Formula; Symmetry; System; lab value; Method; Remark; Result
triclinic Mg4Sn3GeAs8; P1; -; -; DFT-PBEsol; without LO-TO splitting; highest Γ-point phonon frequency 291 1/cm
monoclinic Ca2Pb3O8; C2/m; -; -; DFT-r2SCAN; -; average distance from the Pb site to its 6 nearest neighbors 2.193 Å
tetragonal Mg2Pt; I4/mcm; -; -; DFT-HSE06; -; theoretical VBM–CBM gap 0.00 eV
orthorhombic Hf2ZnGa; Amm2; -; -; PET-OMat-S (machine-learned potential); -; formation energy from the elements -0.34 eV/atom
chalcopyrite AgAlS2; I-42d; +2% uniaxial strain along [001]; unstrained AgAlS2 (I-42d): band gap = 3.13 eV (single crystal, room-temperature gap); DFT-HSE06; -; theoretical E_g^dir 3.158 eV
B20 NiSi; P213; -1.2% uniaxial strain along [111]; -; HSEsol; -; "electronic density of states near the Fermi level (within about 0.2 eV) 0.237 states/eV per atom; strain-induced change in total energy 1.204 meV per atom; stress along the uniaxial loading direction (positive for tension) -2.721 GPa"
InGeSbSe4; R3m; -; -; r2SCAN+rVV10; -; volume per atom 25.4 Å3/atom
cubic SrCl2; -; -; band gap = 7.5 eV (Cl K and L2); DD-r2SCANH; -; theoretical VBM–CBM gap 8.26 eV
CaPdF5; C2/c; -; -; DFT-PBEsol; -; volume per atom 15.2 Å3/atom
MoSi2-type Ti2Pd; -; -2.25% uniaxial strain along [100]; unstrained Ti2Pd (I4/mmm): volume = 16.00 Å³/atom (diffraction); rev-vdW-DF2; -; volume per atom 15.8 Å3/atom
tetragonal LiY2AuO2Te2; P-4m2; +0.8% uniaxial strain along [100]; -; DFT-HSE06; -; "unit-cell edge length c 9.683 Å; density ρ 7.025 g cm⁻³; average nearest-neighbour interatomic distance 2.530 Å; minimum distance from Li to its nearest neighbors 2.800 Å; largest Li–ligand distance in the first coordination shell 2.857 Å; average lateral strain -0.222 %"
cubic Ta3Ru; Fm-3m; -; -; DFT-r2SCAN; -; "electron-phonon interaction constant lambda 0.269; electron mean free path at 300 K 12.12 nm"